First-principles data

ZnS (zinc(II) sulfide) in P4₂/mnm, (001) surface, 3.8 Å thick film by HSE06@PBE → electron affinity χ 2.93 eV; vs experiment: ZnS (cubic, F-43m): electron affinity = 3.9 eV (298 K)
B₆C₃Se₂S, two-dimensional crystal by PBE0@PBE (remark: doubtful) → electron affinity χ 2.91 eV
wurtzite InAs in P63mc, (10-10) surface, 14.9 Å film by vdW-DF-cx → electron affinity χ 4.53 eV; vs experiment: InAs (F-43m): electron affinity = 4.9 eV
GaP (gallium(III) phosphide), (110) surface, 3.9 Å thick film by PBE0@PBE → electron affinity χ 3.09 eV; vs experiment: electron affinity = 3.74 eV ((110) face, photoemission ionisation energy less the band gap)
LiOH (anhydrous lithium hydroxide), neutral point defect Va_O in a sheet, 24-site supercell by GGA-PBE (remark: doubtful) → electron affinity χ 1.60 eV
HSnPO₃ in Cc, two-dimensional crystal, 1 monolayer by LDA → electron affinity χ 2.17 eV
α-cristobalite-like carbon dioxide (100) surface in P4₁2₁2, 6.1 Å thick film by GGA-PBE → electron affinity χ 4.48 eV
BiSb₃Te₆ (010) surface in Cm, 8.5 Å thick film by GGA-PBEsol → electron affinity χ 4.35 eV
rutile titania (100) surface in P4₂/mnm, 11.5 Å thick film by rSCAN → electron affinity χ 5.68 eV; vs experiment: TiO2 (rutile, P42/mnm): electron affinity = 3.9 eV (approximate)
AuAlAsBr in Cc, (010) surface, 13.7 Å film by r²SCAN+D4 → electron affinity χ 3.41 eV
Ga4AlP4As in Imm2, (100) surface, 7.8 Å film by GGA-PBEsol → electron affinity χ 4.25 eV
Au₂O₃ (digold trioxide) in Fdd2, (010) surface, 13.0 Å thick film by GGA-PBE → electron affinity χ 6.32 eV
HfZrS₄ in C2/m, two-dimensional crystal, 1 monolayer by GGA-PBEsol → electron affinity χ 5.40 eV
Cd₂HgZn₂S₅ (112̄0) surface in R3m, 4.1 Å thick film by GGA-PBE → electron affinity χ 3.98 eV
orthorhombic calcium zirconium oxide (100) surface in Pnma, 8.7 Å thick film by LDA → electron affinity χ 2.46 eV
γ-cuprous iodide (110) surface in F4̄3m, 4.2 Å thick film by HSE06+D3(BJ) → electron affinity χ 2.19 eV; vs experiment: CuI (F-43m): electron affinity = 3 eV
Cd₂V₂O₇ (cadmium pyrovanadate) in C2/m, (110) surface, 5.4 Å thick film by GGA-PBE → electron affinity χ 4.66 eV
GaAl₂N₃, thin film exposing the (010) face, ~14 Å thick ({110} of the parent cubic lattice) by revTPSS → electron affinity χ 3.22 eV
Nb₂AsP (010) surface in Imm2, 3.4 Å thick film by GGA-PBEsol → electron affinity χ 4.87 eV
rock-salt PbSe in Fm-3m, (001) surface, 18.5 Å film by WC → electron affinity χ 3.67 eV; vs experiment: PbSe (Fm-3m): electron affinity = 4.2 eV
GeO₂ (germanium oxide) in C2/m, (001) surface, 6.4 Å thick film by r²SCAN+D3(BJ) → electron affinity χ 5.57 eV
HgGeBr3Cl3, sheet by GGA-PBEsol (remark: doubtful) → electron affinity χ 5.06 eV
α-tin(II) selenide in Pnma, two-dimensional crystal, 2L by rev-vdW-DF2 → electron affinity χ 3.72 eV; vs experiment: SnSe (orthorhombic (GeS-type, Pnma)): electron affinity = 4.03 eV ((100) face, photoemission plus optical absorption)
SrCd2As2 in P-3m1, (0001) surface, 22.0 Å film by HSEsol → electron affinity χ 3.62 eV
Ga3PAsSb in Imm2, (100) surface, 10.1 Å film by GGA-PBE → electron affinity χ 4.11 eV
AlN (aluminium nitride), two-dimensional crystal by LDA → electron affinity χ 2.64 eV
In₃Al₂GaN₆ (010) surface in Cm, 10.0 Å thick film by PBE0@PBE → electron affinity χ 3.94 eV
LaTaO₄ (lanthanum orthotantalate) in C2/c, (010) surface, 17.1 Å thick film by GGA-PBEsol → electron affinity χ 3.13 eV
GeSi2N4 in P21/m, (010) surface, 5.9 Å film by PBE+D3(BJ) → electron affinity χ 4.57 eV
CdInAlO₄ (112̄0) surface in R3m, 8.4 Å thick film by PBEsol+D3(BJ) → electron affinity χ 4.73 eV
Ge₂SiH, two-dimensional crystal, outermost H replaced by Cl by GGA-PBEsol → electron affinity χ 5.13 eV
Re₃Te₂Se₂Br in P1̄, two-dimensional crystal, 1 monolayer by PBE+D3(BJ) → electron affinity χ 5.03 eV